Calculated properties

Formula & Symmetry & Case & Theory & Remark & Result & experiment \\
\hline
Sc5AsSe4 & Immm & - & rev-vdW-DF2 & doubtful: it includes the strain energy of another functional's geometry & enthalpy of formation -1.63 eV/atom & - \\
NiTe & R3m & (11-20) surface, 20.7 Å film & mTASK & - & density of states within about 0.2 eV of the Fermi energy 0.449 states/eV per atom & - \\
ScHfZr$_2$ & P4/mmm & Hf-site Y, on 1 of 8 sublattice sites & DFT-PBEsol & - & density of states within about 0.4 eV of the Fermi energy 1.375 states/eV per atom & - \\
Zr$_3$Ta$_2$Ti$_3$Si$_8$ & Pm & neutral Ti vacancy (site 2 of 3), supercell size: 32 atoms & DFT-HSE06 & - & density of states within about 0.4 eV of the Fermi energy 0.327 states/eV per atom & - \\
Ru$_3$Ni & P-6m2 & (11-20) face, 8.0 Å thick film & HISS & doubtful: it includes the strain energy of another functional's geometry & surface energy σ 3.39 J m⁻² & - \\
Ca$_3$MgLa$_2$Pt$_4$ & C222 & - & SevenNet-l3i5 (machine-learned potential) & - & atomic volume 24.9 Å³/atom & - \\
Ga6AlBP4Sb4 & Cm & - & PET-OMAD-S (machine-learned potential) & - & enthalpy of formation -0.14 eV/atom & - \\
In2AlF5 & C2/c & - & rVV10 & - & unit-cell parameter a 11.98 Å; cell parameter along the b axis 5.850 Å; lattice constant c 7.316 Å & - \\
Mo$_2$GeSi$_3$ & P4mm & (110) face, 6.8 Å thick film & DFT-r2SCAN & - & nearest-neighbor distance averaged over all atoms 2.540 Å; height difference between the highest and lowest nuclei in the film 4.875 Å; minimum distance between any two atoms 2.504 Å & - \\
UCoP2 & P4/nmm & (100) surface, 7.3 Å film & DFT-PBEsol & - & net magnetization 0.28 μB/atom & - \\
IrAsTe & Pmn2$_1$ & neutral Ir-on-Te antisite defect, vs. pure elements, 24 atoms/cell & DFT-r2SCAN & - & E$_{form}$ 2.93 eV & - \\
La3HfSb5 & P63/mcm & - & DFT-r2SCAN & - & unit-cell parameter a 9.665 Å; lattice constant c 6.410 Å & a = 9.577 Å (295 K, powder X-ray diffraction) \\